| Formula | Space group | System | Theory | Remark | Result | measured |
|---|---|---|---|---|---|---|
| AlYO3(11-20) surface | P3m1, #156 | film thickness 8.3 Å | DFT-PBEsol | - | surface energy σ 1.05 J/m² | - |
| TeSe5 | P1, #1 | - | DFT-PBEsol | - | ΔHf 0.00 eV atom⁻¹ | - |
| CuBiSCl2(100) surface | Cmcm, #63 | film thickness 8.0 Å | PBEsol+D3 | doubtful: it includes the strain energy of another functional's geometry | surface energy σ 0.59 J/m² | - |
| CaZnC2O6 | R-3, #148 | - | DFT-r2SCAN | doubtful: it includes the strain energy of another functional's geometry | ΔHf -2.01 eV atom⁻¹ | - |
| 4H-Ba0.5Sr0.5MnO3 | - | neutral barium vacancy, 40-atom supercell, referenced to the pure elements | AM05 | not the ground state; doubtful: it includes the strain energy of another functional's geometry | defect formation enthalpy ΔHf 7.85 eV | - |
| ordered Hg0.5Cd0.5Se0.5Te0.125S0.375 | Imm2, #44 | - | DFT-PBE | - | ρ 6.280 g/cm^3; mean NN distance 2.632 Å; a-axis lattice constant 8.756 Å; unit cell dimension b 8.769 Å; unit cell dimension c 12.34 Å; average distance from Te to its 4 nearest neighbors 2.799 Å | - |
| Pd | Fm-3m, #225 | copper on a lattice site, Cu doping level: 12.5% | LAK | - | near-Fermi-level density of states (DOS, window half-width ≈ 0.4 eV) 1.278 states/eV per atom | - |
| Ti5Al2C3 | R-3m, #166 | substitutional hafnium impurity at the titanium site (site 1 of 3), site fraction 1/20 | DFT-PBE | doubtful: it includes the strain energy of another functional's geometry | substitutional energy 0.33 eV | - |
| Sr2HfSnO6 | I4/m | neutral O vacancy (6-fold site), 30-atom cell | DFT (LDA) | - | calculated largest gap near EF 2.293 eV; calculated E_gap (HOMO-LUMO) 2.293 eV | - |
| CdHg2Te3 | P3m1 | (11-20) surface, 6.9 Å film | DFT-PBEsol | - | EA 4.05 eV | - |
| C15 HfW2 | Fd-3m, #227 | - | DFT-PBE | - | near-Fermi-level density of states (DOS, window half-width ≈ 0.4 eV) 0.451 states/eV per atom | - |
| zinc-blende CdTe | F-43m | - | DFT-PBEsol | - | a-axis lattice constant 6.489 Å | a = 6.477 Å (cubic) |
| RuCoAl2(110) surface | P4/mmm, #123 | film thickness 6.2 Å | SevenNet-0 (machine-learned potential) | - | surface energy σ 2.34 J/m² | - |
| ilmenite-type LiTaO3 | R-3, #148 | - | DFT-PBEsol | - | elastic modulus C44 18.54 GPa; ω_max(Γ) of the simulation cell 776.5 cm^-1; Poisson's ratio νH in the Hill approximation 0.315; polycrystalline P-wave velocity 4.472 km/s; transverse elastic wave velocity in the polycrystal 2.324 km/s; Debye temperature (elastic) 346.8 K | LiTaO3 (R3c): longitudinal speed of sound = 6.2 km/s (single crystal), Debye temperature = 452 K (single crystal, diffraction); LiTaO3 (trigonal, R3c): Poisson's ratio = 0.207 (298 K, Hill average of measured adiabatic single-crystal elastic constants), transverse speed of sound = 3.514 km/s (298 K, Hill average of single-crystal elastic constants) |
| ordered Sn0.25Ge0.5Si0.25O2 | C2/m, #12 | neutral oxygen self-interstitial, 36-atom supercell, referenced to the pure elements | DFT-PBEsol | - | defect formation enthalpy ΔHf 2.48 eV | - |
| AlTaO4 | Cmmm, #65 | substitutional zinc impurity at the aluminum site, site fraction 1/4 | DFT-PBE | doubtful: it includes the strain energy of another functional's geometry | substitutional energy 5.42 eV | - |
| Zn5S4Se | Imm2 | - | DFT-r2SCAN | - | calculated minimum vertical band gap 2.389 eV | - |
| TiS | P63/mmc | - | DFT-PBEsol | - | V/N 14.3 Å³/atom | volume = 15.18 Å³/atom (diffraction) |
| Nb6AlAu | Pm-3, #200 | - | SCAN | doubtful: it includes the strain energy of another functional's geometry | ΔE_mix vs. Pm-3n Nb3Au and Pm-3n Nb3Al -8.410 meV per atom | - |
| Ga2AlN3 | Cm | neutral Cu interstitial, 36-atom cell, from the pure elements | RPBE+D3 | doubtful: it includes the strain energy of another functional's geometry | defect formation enthalpy ΔHf 6.63 eV | - |
| Th2Zn17-type Th2Co17 | - | neutral cobalt vacancy (site 3 of 4), 38-site supercell | DFT-PBEsol | - | near-Fermi-level density of states (DOS, window half-width ≈ 0.4 eV) 1.228 states/eV per atom; spin polarization near EF -58.98 %; net magnetic moment of the simulation cell (spin only) 44.91 μB; maximum local spin moment 1.627 μB | - |
| tetragonal YBa2Cu3O6 | - | - | DFT-PBE | - | near-Fermi-level density of states (DOS, window half-width ≈ 0.4 eV) 0.247 states/eV per atom | - |
| ordered Ga0.5Al0.5As0.5Sb0.5(11-20) surface | R3m, #160 | film thickness 4.1 Å | DFT (LDA) | - | surface energy σ 0.62 J/m² | - |
| BiSb(11-20) surface | R3m, #160 | film thickness 11.1 Å | WC | doubtful: the gap is so narrow that the bands may be crossed or inverted | calculated minimum vertical band gap 0.270 eV | - |